{"formula": "monoclinic NaAg3Cr2O6", "sg": "Pc, no. 7", "xc": "PBE+U", "volume [A^3/atom]": 13.5}
{"formula": "Co", "sg": "Fm-3m", "xc": "WC", "volume [A^3/atom]": 10.5, "experiment": "volume 11.17 Å³/atom (diffraction)"}
{"formula": "monoclinic Ti3Cr2N5", "sg": "C2/m, no. 12", "case": "-0.8% isotropic strain within the (010) plane", "xc": "DFT (PBEsol)", "volume [A^3/atom]": 8.8}
{"formula": "orthorhombic InB2N3", "sg": "Fmm2, no. 42", "xc": "rev-vdW-DF2", "volume [A^3/atom]": 11.0}
{"formula": "hexagonal Rb2VCS", "sg": "P-6m2, no. 187", "xc": "PET-OMat-S (machine-learned potential)", "volume [A^3/atom]": 24.6}
{"formula": "hexagonal zinc sulfide", "sg": "P63mc, no. 186", "case": "relaxed at 12 GPa from wurtzite", "xc": "PET-MAD-S 1.6 (machine-learned potential)", "volume [A^3/atom]": 17.4, "experiment": "ZnS (P63mc) at ambient pressure: volume 19.81 Å³/atom (diffraction)"}
{"formula": "Pb2NbSnO6", "sg": "P4/mmm", "xc": "DFT (PBE)", "volume [A^3/atom]": 14.3}
{"formula": "MgInAlO4", "sg": "Imma", "case": "-2% uniaxial strain along [001]", "xc": "SevenNet-0+D3(BJ) (machine-learned potential)", "volume [A^3/atom]": 11.3}
{"formula": "tetragonal Co2Ni", "sg": "P4/nmm, no. 129", "xc": "DFT (PBEsol)", "volume [A^3/atom]": 10.4}
{"formula": "rhombohedral Ga3Al2N2As3", "sg": "R3m, no. 160", "xc": "MACE-MPA-0 (machine-learned potential)", "volume [A^3/atom]": 17.8}
{"formula": "tetragonal HfZr2CN2", "sg": "I4mm, no. 107", "case": "+2.4% isotropic strain within the (001) plane", "xc": "DFT (PBE)", "volume [A^3/atom]": 12.8}
{"formula": "trigonal HfZr2N3", "sg": "P-3m1, no. 164", "case": "-2% isotropic strain within the (0001) plane", "xc": "SevenNet-l3i5 (machine-learned potential)", "volume [A^3/atom]": 11.8}
{"formula": "orthorhombic TaWMo2N4", "sg": "Pmm2, no. 25", "xc": "DFT (PBE)", "volume [A^3/atom]": 10.4}
{"formula": "monoclinic WMoS3Se", "sg": "Cm, no. 8", "xc": "GFN1-xTB (tight binding)", "remark": "doubtful: it relaxed to a cell whose proportions differ from the given one's by over 8%", "volume [A^3/atom]": 17.6}
{"formula": "tetragonal MoSiC2", "sg": "P-4m2, no. 115", "case": "+1% isotropic strain within the (001) plane", "xc": "PET-OMAD-S (machine-learned potential)", "volume [A^3/atom]": 11.6}
{"formula": "monoclinic Ti4W3IrSi8", "sg": "Pm, no. 6", "case": "at a pressure of 8 GPa", "xc": "DFT (PBEsol)", "volume [A^3/atom]": 13.6}
{"formula": "orthorhombic BaTiO2S", "sg": "Pmm2, no. 25", "case": "-2.4% isotropic strain within the (010) plane", "xc": "MACE-MPA-0+D3(BJ) (machine-learned potential)", "volume [A^3/atom]": 16.9}
{"formula": "cubic gold diantimonide", "sg": "Fm-3m, no. 225", "xc": "r2SCAN+D3(BJ)", "volume [A^3/atom]": 26.1, "experiment": "volume 24.57 Å³/atom (diffraction)"}
{"formula": "HfCl3", "sg": "P63/mcm", "case": "at 1 GPa", "xc": "r2SCAN+D3(BJ)", "volume [A^3/atom]": 24.2}
{"formula": "face-centered cubic titanium", "xc": "PET-OMat-S (machine-learned potential)", "volume [A^3/atom]": 17.2, "experiment": "Ti (P63/mmc): volume 17.66 Å³/atom (diffraction)"}
{"formula": "SnSi3", "sg": "Imm2", "xc": "GFN1-xTB (tight binding)", "volume [A^3/atom]": 24.1}
{"formula": "tetragonal Pt5InPb", "sg": "P4/mmm, no. 123", "xc": "PET-OMat-S (machine-learned potential)", "volume [A^3/atom]": 18.6}
{"formula": "Cs2TlBiBr6", "sg": "Fm-3m", "xc": "DFT (PBE)", "volume [A^3/atom]": 44.2}
{"formula": "rutile germanium dioxide", "case": "at a pressure of 3 GPa", "xc": "rigid-ion Morse (force field)", "volume [A^3/atom]": 9.3, "experiment": "GeO2 (P42/mnm) at ambient pressure: volume 9.20 Å³/atom (diffraction)"}
{"formula": "HfTiSiGe", "sg": "Pm", "xc": "TPSS", "volume [A^3/atom]": 16.5}
{"formula": "orthorhombic Ag2CuSn", "sg": "Pmm2, no. 25", "case": "-1% isotropic strain within the (001) plane", "xc": "DFT-LDA", "volume [A^3/atom]": 16.1}
{"formula": "Ruddlesden-Popper strontium orthostannate", "sg": "I4/mmm, no. 139", "case": "+1.5% isotropic strain within the (001) plane", "xc": "rigid-ion Morse (force field)", "volume [A^3/atom]": 15.3}
{"formula": "MgSiN2", "sg": "P3m1", "case": "at 3 GPa", "xc": "WC", "volume [A^3/atom]": 10.7}
{"formula": "orthorhombic GaAlNAs", "sg": "Pmm2, no. 25", "case": "+1.5% strain applied along the [100] axis", "xc": "PET-OMat-S (machine-learned potential)", "volume [A^3/atom]": 16.7}
{"formula": "monoclinic Cd2MnZnTe4", "sg": "Cm, no. 8", "xc": "SevenNet-0+D3(BJ) (machine-learned potential)", "volume [A^3/atom]": 31.7}
{"formula": "orthorhombic PtPd2", "sg": "Fmmm, no. 69", "xc": "DFT (PBEsol)", "volume [A^3/atom]": 14.7}
{"formula": "hexagonal Ta6AlGeC4", "sg": "P-6m2, no. 187", "xc": "PET-OMAD-S (machine-learned potential)", "volume [A^3/atom]": 13.0}